Calculated properties

1. CuHfSnO₅ (P2₁, #4): r2SCAN+rVV10 largest atom-resolved magnetic moment 0.61 μ_B, energy by which FM order is favored over the best competing order -40 meV per magnetic atom
2. MgNiFeSnSe₄ (Pmm2, #25): HSE06+D3 (remark: the magnetic order is undecided) largest atom-resolved magnetic moment 3.63 μ_B, μ_0M_s 0.04 T, energy by which FM order is favored over the best competing order -53 meV per magnetic atom
3. SnVO₄ (Cmmm, #65): r2SCAN+U largest atom-resolved magnetic moment 0.83 μ_B, μ_0M_s 0.18 T, energy by which FM order is favored over the best competing order 1 meV per magnetic atom
4. Ti2Pt3Ag (P4/mmm): r2SCAN (remark: the magnetic order is undecided) largest atom-resolved magnetic moment 0.72 μ_B, μ_0M_s 0.00 T, absolute value of the spin polarization at EF 0.00 %, energy by which FM order is favored over the best competing order -6 meV per magnetic atom
5. Ca2La4Ni3N6 (I4mm): r2SCAN largest atom-resolved magnetic moment 0.66 μ_B, μ_0M_s 0.00 T, absolute value of the spin polarization at EF 0.00 %, energy by which FM order is favored over the best competing order -14 meV per magnetic atom
6. Ca₄SiO₂ (I4/mmm, #139): r2SCAN (remark: the magnetic order is undecided) largest atom-resolved magnetic moment 0.26 μ_B, μ_0M_s 0.03 T, absolute value of the spin polarization at EF 29 %
7. Ti2MoCr (Cmmm): r2SCAN largest atom-resolved magnetic moment 3.01 μ_B, μ_0M_s 0.00 T, absolute value of the spin polarization at EF 0.00 %, energy by which FM order is favored over the best competing order -334 meV per magnetic atom
8. Nb6Mn6BeSi3As2 (P321): r2SCAN largest atom-resolved magnetic moment 3.10 μ_B, μ_0M_s 0.00 T, absolute value of the spin polarization at EF 0.00 %, energy by which FM order is favored over the best competing order -59 meV per magnetic atom
9. CBi₂ (P-3, #147): r2SCAN+rVV10 largest atom-resolved magnetic moment 0.10 μ_B, μ_0M_s 0.01 T, absolute value of the spin polarization at EF 9 %
10. Fe3N3H2 (Cmcm): r2SCAN largest atom-resolved magnetic moment 3.23 μ_B, μ_0M_s 0.00 T
11. Cu3O2(BO3) (P21/c): r2SCAN+U largest atom-resolved magnetic moment 0.67 μ_B, μ_0M_s 0.00 T, energy by which FM order is favored over the best competing order -9 meV per magnetic atom
12. Mo₅O₁₂ (Ia-3d, #230): r2SCAN+U largest atom-resolved magnetic moment 1.68 μ_B, μ_0M_s 0.00 T, energy by which FM order is favored over the best competing order -10.6 meV per magnetic atom
13. Ba₄CaGd₃Y₄O₁₅ (Pm, #6): r2SCAN (remark: the magnetic order is undecided) largest atom-resolved magnetic moment 6.86 μ_B, μ_0M_s 0.21 T, energy by which FM order is favored over the best competing order 0.0 meV per magnetic atom
14. CoRh₃O₆ (Pnma, #62): r2SCAN+U largest atom-resolved magnetic moment 2.32 μ_B, μ_0M_s 0.22 T, absolute value of the spin polarization at EF 97 %, energy by which FM order is favored over the best competing order 9 meV per magnetic atom
15. YZr₄O₉ (P1, #1): r2SCAN (remark: the magnetic order is undecided) largest atom-resolved magnetic moment 0.16 μ_B, μ_0M_s 0.07 T, energy by which FM order is favored over the best competing order 0.0 meV per magnetic atom
16. Ca3Cu8O11 (P2/m): r2SCAN+U largest atom-resolved magnetic moment 0.63 μ_B, μ_0M_s 0.00 T
17. Sc₂VTe₅ (R-3m, #166): r2SCAN+rVV10 (remark: the magnetic order is undecided) largest atom-resolved magnetic moment 1.78 μ_B, μ_0M_s 0.06 T, absolute value of the spin polarization at EF 39 %, energy by which FM order is favored over the best competing order 0.0 meV per magnetic atom
18. MnCuZnP₂ (P2₁/c, #14): r2SCAN+rVV10 largest atom-resolved magnetic moment 2.29 μ_B, μ_0M_s 0.00 T, absolute value of the spin polarization at EF 0.00 %, energy by which FM order is favored over the best competing order -29 meV per magnetic atom
19. ScFe (I4/mcm, #140): PBEsol (remark: the magnetic order is undecided) largest atom-resolved magnetic moment 2.07 μ_B, μ_0M_s 0.27 T, absolute value of the spin polarization at EF 24 %, energy by which FM order is favored over the best competing order 3 meV per magnetic atom
20. Y₃Co₁₃Al₂ (Cmmm, #65): r2SCAN largest atom-resolved magnetic moment 1.92 μ_B, μ_0M_s 0.00 T, absolute value of the spin polarization at EF 0.00 %, energy by which FM order is favored over the best competing order -14 meV per magnetic atom
21. In₂VAsSe₆ (P2₁/m, #11): r2SCAN+rVV10 (remark: the magnetic order is undecided) largest atom-resolved magnetic moment 1.85 μ_B, μ_0M_s 0.09 T, absolute value of the spin polarization at EF 57 %, energy by which FM order is favored over the best competing order 0.0 meV per magnetic atom
22. Mn₂CrSbS₆ (P1, #1): r2SCAN+rVV10 (remark: the magnetic order is undecided) largest atom-resolved magnetic moment 4.30 μ_B, μ_0M_s 0.53 T, absolute value of the spin polarization at EF 100 %, energy by which FM order is favored over the best competing order -4 meV per magnetic atom
23. FeBe2B2 (C2/m): r2SCAN largest atom-resolved magnetic moment 1.38 μ_B, μ_0M_s 0.00 T, absolute value of the spin polarization at EF 0.00 %, energy by which FM order is favored over the best competing order -33.7 meV per magnetic atom
24. MgV₂O₄ (I4₁/a, #88): r2SCAN+U largest atom-resolved magnetic moment 1.51 μ_B, μ_0M_s 0.00 T, energy by which FM order is favored over the best competing order -24 meV per magnetic atom [measured: MgV2O4 (tetragonally distorted spinel, I-4m2): ordered moment 0.47 μB (for V, neutron diffraction)]
25. Cr₂Se₃ (dichromium triselenide) (C2/c, #15): r2SCAN+rVV10 (remark: the magnetic order is undecided) largest atom-resolved magnetic moment 3.04 μ_B, μ_0M_s 0.70 T, absolute value of the spin polarization at EF 100 %, energy by which FM order is favored over the best competing order 2.7 meV per magnetic atom [measured: Cr2Se3 (R-3): ordered moment 2.6 μB (for Cr, 6.5 K, quoted from the magnetic structure study of Adachi et al.)]
26. Ru₃Au₅ (Cmcm, #63): r2SCAN (remark: the magnetic order is undecided) largest atom-resolved magnetic moment 0.42 μ_B, μ_0M_s 0.00 T, absolute value of the spin polarization at EF 0.00 %, energy by which FM order is favored over the best competing order 0.0 meV per magnetic atom
27. Ba₃CS (P-1, #2): r2SCAN (remark: the magnetic order is undecided) largest atom-resolved magnetic moment 0.19 μ_B, μ_0M_s 0.00 T, absolute value of the spin polarization at EF 0.00 %, energy by which FM order is favored over the best competing order -3 meV per magnetic atom
28. MnCoNi2Al2 (P4/mmm): r2SCAN largest atom-resolved magnetic moment 3.73 μ_B, μ_0M_s 0.92 T, absolute value of the spin polarization at EF 10 %, energy by which FM order is favored over the best competing order 16 meV per magnetic atom
29. Fe2TeI3 (P3m1): HSE06 largest atom-resolved magnetic moment 3.72 μ_B, μ_0M_s 0.00 T
30. WFe (Cmmm): r2SCAN largest atom-resolved magnetic moment 2.55 μ_B, μ_0M_s 0.00 T, absolute value of the spin polarization at EF 0.00 %, energy by which FM order is favored over the best competing order -44 meV per magnetic atom
31. Mn3FeGe3 (Cmc21): r2SCAN largest atom-resolved magnetic moment 3.43 μ_B, μ_0M_s 1.27 T, absolute value of the spin polarization at EF 10 %, energy by which FM order is favored over the best competing order 7 meV per magnetic atom
32. MnRh3Sb4 (P2/m): r2SCAN+rVV10 largest atom-resolved magnetic moment 4.06 μ_B, μ_0M_s 0.00 T, absolute value of the spin polarization at EF 0.00 %, energy by which FM order is favored over the best competing order -35.5 meV per magnetic atom